First-principles data

DFT (PBE) run on wurtzite CdS(11-20) slab, 4.2 Å film finished: ⟨dNN⟩ = 2.482 angstrom, slab thickness d between the centres of the outermost atoms = 2.422 angstrom, minimum distance between any two atoms = 2.482 angstrom
PET-MAD-S 1.6 (machine-learned potential) run on Au finished: cell volume per atom = 17.8 Å^3/atom [experiment: volume = 16.88 Å³/atom (293 K, diffraction)]
r2SCAN meta-GGA run on ordered Hg0.8Zn0.2S in R3m finished: cell volume per atom = 24.7 Å^3/atom
DFT (PBE) run on InAlAsBi in R3m, (11-20) surface, 15.6 Å film finished: IP = 4.53 eV
r2SCAN meta-GGA run on In2GaSb3(010) slab in Imm2, 6.8 Å film finished: IP = 4.68 eV
DFT (PBE) run on RuIr(110) slab in P4/mmm, 9.5 Å film finished: D(E) averaged from about 0.2 eV below to about 0.2 eV above EF = 1.292 states/eV per atom
revPBE run on RhPd in P4/mmm, (110) surface, 11.5 Å film (remark: doubtful: it includes the strain energy of another functional's geometry) finished: surface energy σ = 1.69 J m⁻²
DFT (PBEsol) run on Cr3S4-type Co3Se4(001) slab, 10.6 Å film finished: WF = 5.05 eV
r2SCAN meta-GGA run on ZrWC(11-20) slab in P3m1, 4.7 Å film (remark: doubtful: it includes the strain energy of another functional's geometry) finished: surface energy σ = 2.69 J m⁻²
LAK run on ordered Sr0.25Ca0.75Mg2 in P3m1, Y replacing Ca (Y(Ca)) (next to 1 Ca, 12 Mg and 3 Sr), 1 in 9 (remark: doubtful: it includes the strain energy of another functional's geometry) finished: substitutional energy = 0.01 eV
DFT (PBEsol) run on AlGa5P2As4 in P1 finished: conduction-band effective mass = 0.07 m₀
r2SCAN meta-GGA run on geikielite (MgTiO3), (11-20) face, 10.2 Å film finished: electron affinity (EA) = 3.89 eV